Computed values

| Formula | Space group | Method | Remark | Result | experiment |
|---|---|---|---|---|---|
| TlAc$_{4}$I$_{5}$ | C2/m | r²SCAN+rVV10 | - | theoretical E$_{gap}$ 0.00 eV | - |
| Sm-type Ho | - | r²SCAN | - | shear modulus 29.5 GPa; Young modulus 71.9 GPa; Poisson ratio 0.22; density ρ 8.73 g cm⁻³; K 42.8 GPa; universal anisotropy 0.21 | Ho (A3 (hexagonal), P63/mmc): Young's modulus 67.08 GPa; Ho (P63/mmc): shear modulus 26.3 GPa (CRC handbook value), Poisson's ratio 0.231 (polycrystal, 295 K), density 8.76 g/cm³ (288 to 298 K); Ho (hexagonal, P63/mmc): bulk modulus 40.2 GPa |
| Ti$_{4}$AgZn$_{5}$ | P4/mmm | r²SCAN | - | g(E$_{F}$) 0.43 per eV per atom | - |
| C$_{8}$H$_{7}$BrN$_{4}$ | Pca2$_{1}$ | r²SCAN+rVV10 shifted to the HSE06 gap | - | long-wavelength refractive index 1.83; high-frequency dielectric constant ε$_{∞}$ 3.34; real part of the complex refractive index at 589 nm 1.88; double refraction at long wavelengths 0.441; refractive-index anisotropy at 589 nm 0.508; Abbe's number 19 | - |
| Mg$_{6}$Ni$_{2}$Rh | Immm | r²SCAN | - | formation enthalpy -0.19 eV per atom | - |
| Ag6Au5Sn | Immm | r²SCAN | - | tin 5p occupation number per atom 3.0; centre of gravity of the occupied Sn 5p states with respect to the Fermi energy -3.80 eV | - |
| LaCr$_{4}$Al$_{8}$ | I4/mmm | r²SCAN | - | N_5d(E$_{F}$) of La in states/(eV·La atom) 0.39; N_4f(E$_{F}$) of La in states/(eV·La atom) 0.048; N_3d(E$_{F}$) of Cr in states/(eV·Cr atom) 0.37; N_3p(E$_{F}$) of Al in states/(eV·Al atom) 0.13 | - |
| Ra$_{2}$PtH$_{4}$ | I4/mmm | r²SCAN | - | platinum 5d occupation number per atom 9.4; mean energy of the filled platinum 5d states measured from the valence band edge -0.89 eV; hydrogen 1s occupation number per atom 1.5; mean energy of the filled hydrogen 1s states measured from the valence band edge -1.83 eV | - |
| Sc$_{3}$Ni$_{4}$Zn | R$\bar{3}$m | r²SCAN | - | EFG V$_{zz}$ (Zn) 0.17 ×10²¹ V/m²; η$_{Q}$(Zn) 0.00; magnitude of the Zn quadrupole coupling constant 0.511 MHz; highest Zn NQR frequency 0.153 MHz | - |
| CrAsSe3 | Pnma | r²SCAN+rVV10 | - | K/μ 1.54; speed of sound (longitudinal) 3.45 km s⁻¹; shear sound velocity 2.03 km s⁻¹; mean sound velocity v$_{m}$ 2.25 km s⁻¹; Debye temperature 238 K; minimum lattice contribution to the thermal conductivity 0.52 W m⁻¹ K⁻¹ | - |
| TlNiPdF5 | Imma | r²SCAN+U | - | average spin moment per Ni atom including induced moments 2 μ_B | - |
| Zr$_{2}$Co$_{3}$Cu | P6$_{3}$/mmc | r²SCAN | - | mean-field estimate of the ordering temperature 1090 K; paramagnetic Curie temperature θ$_{p}$ 1090 K; spin-wave bandwidth 808 meV | - |
| Rb$_{2}$PdMoS$_{4}$ | Fddd | r²SCAN+rVV10 | - | theoretical lowest direct bandgap 0.99 eV | - |
| CaAu$_{2}$Zn$_{9}$ | I4$_{1}$/amd | r²SCAN | - | gold 5d occupation number per atom 9.8; centre of gravity of the occupied Au 5d states with respect to the Fermi energy -5.29 eV; zinc 3d occupation number per atom 10; centre of gravity of the occupied Zn 3d states with respect to the Fermi energy -7.59 eV | - |
| LaCr$_{4}$N$_{4}$ | I4/m | r²SCAN | metallic, and in good metals electrons carry most of the heat | K/μ 1.41; speed of sound (longitudinal) 7.32 km s⁻¹; shear sound velocity 4.42 km s⁻¹; mean sound velocity v$_{m}$ 4.89 km s⁻¹; Debye temperature 650 K; minimum lattice contribution to the thermal conductivity 1.8 W m⁻¹ K⁻¹ | - |
| YMg$_{5}$Ir$_{2}$ | Immm | r²SCAN | - | perceptual lightness L* 82; a* coordinate in CIELAB color space -1; color parameter b* 6; CIELAB chroma 7 | - |
| C20H26Cl4F2N8P4 | P-1 | r²SCAN+rVV10 | - | formation enthalpy -0.26 eV per atom | - |
| ScIrSb | F$\bar{4}$3m | r²SCAN | - | perceptual lightness L* 65; a* coordinate in CIELAB color space -3; color parameter b* -9; CIELAB chroma 10 | - |
| Rb3Rh2IrSe6 | C2/m | HSE | - | theoretical lowest direct bandgap 1.93 eV; theoretical band gap with SOC 1.70 eV; theoretical min. direct gap (incl. SOC) 1.85 eV | - |
| MgNiCo$_{3}$O$_{8}$ | R$\bar{3}$m | r²SCAN+U shifted to the HSE06 gap | - | long-wavelength refractive index 2.59; high-frequency dielectric constant ε$_{∞}$ 6.72; real part of the complex refractive index at 589 nm 3.54; double refraction at long wavelengths 0.527; refractive-index anisotropy at 589 nm 1.506; absorption threshold for vertical transitions at α = 1 μm⁻¹ 2.10 eV | - |
| TiNb$_{2}$Ir$_{9}$ | P4/mmm | r²SCAN | - | titanium 3d occupation number per atom 2.8; centre of gravity of the occupied Ti 3d states with respect to the Fermi energy -2.73 eV; niobium 4d occupation number per atom 4.1; centre of gravity of the occupied Nb 4d states with respect to the Fermi energy -3.70 eV; iridium 5d occupation number per atom 7.9; centre of gravity of the occupied Ir 5d states with respect to the Fermi energy -3.48 eV | - |
| Tl$_{3}$Y$_{2}$SbSe$_{6}$ | C2/m | r²SCAN+rVV10 | - | EFG V$_{zz}$ (Y) 1.30 ×10²¹ V/m²; η$_{Q}$(Y) 0.13; EFG V$_{zz}$ (Sb) -3.45 ×10²¹ V/m²; η$_{Q}$(Sb) 0.06; magnitude of the Sb quadrupole coupling constant 45.3 MHz; highest Sb NQR frequency 13.6 MHz | - |
| MnTiNbSe$_{4}$ | P1 | r²SCAN | - | volume per atom 20.6 Å³/atom | - |
| LiCd$_{3}$ | P6$_{3}$/mmc | r²SCAN | - | volume per atom 19.6 Å³/atom | - |